At the PBEsol level, ordered CuGaSe1.5Te0.5 (C2) shows a ΔEf of -0.39 eV atom⁻¹.

At the r2SCAN level, SrAuBiSe3 (P21/m) shows a ΔEf of -0.92 eV atom⁻¹.

According to r2SCAN, AuBiO2 (P21/m) has a ΔEf of -0.82 eV atom⁻¹.

At the PET-MAD-S 1.6+D3(BJ) (machine-learned potential) level, ordered YInSe0.5S2.5 (Cm) shows a ΔEf of -1.59 eV atom⁻¹.

According to r2SCAN, ordered CsMgZn3As0.5P2.5 (Fmm2) has a ΔEf of -0.51 eV atom⁻¹.

At the r2SCAN level, Ti2Pt2AlSb (I-42d) shows a ΔEf of -1.02 eV atom⁻¹.

According to PBEsol, YScIn2N4 (C2/m) has a ΔEf of -0.86 eV atom⁻¹.

According to SG4, Pb2CN2Br2 (C2/m) has a ΔEf of -0.36 eV atom⁻¹.

At the PBEsol level, Fe3CoNi12 (Amm2) shows a ΔEf of -0.05 eV atom⁻¹.

At the PET-MAD-S 1.6 (machine-learned potential) level, Au2In2Bi (Cmc21) shows a ΔEf of -0.13 eV atom⁻¹.

At the PBEsol level, FeZn2Al4Ga2 (Amm2) shows a ΔEf of -0.08 eV atom⁻¹.

At the PET-OMat-S (machine-learned potential) level, HfZr5RuS (P1) shows a ΔEf of -0.46 eV atom⁻¹.

According to MS0, Hf3Se2 (I4/mmm) (remark: doubtful: it includes the strain energy of another functional's geometry) has a ΔEf of -0.94 eV atom⁻¹.

According to r2SCAN, Sr2SnS3 (C2/c) has a ΔEf of -1.79 eV atom⁻¹.

At the LAK level, ZnSnGeO5 (C2/c) (remark: doubtful: it includes the strain energy of another functional's geometry) shows a ΔEf of -1.89 eV atom⁻¹.

At the rev-vdW-DF2 level, La3GeN (P4/mbm) (remark: doubtful: it includes the strain energy of another functional's geometry) shows a ΔEf of -1.01 eV atom⁻¹.

At the HSE06 level, V9Ir (C2/m) (remark: doubtful: it includes the strain energy of another functional's geometry) shows a ΔEf of -0.28 eV atom⁻¹.

According to r²SCAN+SOC, HfTi5N5 (C2/m) has a ΔEf of -1.81 eV atom⁻¹.

At the MS1 level, Ba2Ag2Zn4GaPb (C2) (remark: doubtful: it includes the strain energy of another functional's geometry) shows a ΔEf of -0.29 eV atom⁻¹.

At the HSE06 level, CdHg2Te3 (Pmm2) shows a ΔEf of -0.39 eV atom⁻¹.

According to SOGGA, an ultrathin sheet of ZrSn3Se8 (P2/m) (1-layer slab) (remark: doubtful: it includes the strain energy of another functional's geometry) has a ΔEf of -0.54 eV atom⁻¹.

At the MS-PBEl level, TaMo6 (I4/mmm) (remark: doubtful: it includes the strain energy of another functional's geometry) shows a ΔEf of -0.08 eV atom⁻¹.

At the r2SCAN level, nickel(II) telluride (I4/m) shows a ΔEf of -0.18 eV atom⁻¹. Experimentally, NiTe (NiAs type, P63/mmc) has a formation enthalpy of -8.52 kcal/mol (298 K).

According to r²SCAN+D3(BJ), Ti3TaS2Te5Se (Pm) has a ΔEf of -0.96 eV atom⁻¹.

At the MS2 level, YTaO4 (I41md) (remark: doubtful: it includes the strain energy of another functional's geometry) shows a ΔEf of -3.32 eV atom⁻¹. Experimentally, YTaO4 (M' monoclinic, P2/c) has a formation enthalpy of -2067 kJ/mol (powder, 298 K, oxide melt solution calorimetry with literature oxide enthalpies).

At the MACE-MPA-0 (machine-learned potential) level, Y8TeSeS8 (P-1) shows a ΔEf of -1.96 eV atom⁻¹.

At the HSE06 level, Ca4Zn3Cu3Al2 (Pm) shows a ΔEf of -0.23 eV atom⁻¹.

At the SevenNet-0 (machine-learned potential) level, MgPtCuIn (F-43m) shows a ΔEf of -0.40 eV atom⁻¹.

At the PET-OMat-S (machine-learned potential) level, SrCuP (P-6m2) shows a ΔEf of -0.81 eV atom⁻¹.

According to r²SCAN-L, ordered Ba0.5Sr0.25Ca0.25Se0.25S0.75 (Pm) (remark: doubtful: it includes the strain energy of another functional's geometry) has a ΔEf of -2.31 eV atom⁻¹.

According to MACE-MPA-0 (machine-learned potential), MnNi3Se4 (P-43m) has a ΔEf of -0.34 eV atom⁻¹.

At the r2SCAN level, La3Sb (Pm-3m) shows a ΔEf of -0.73 eV atom⁻¹.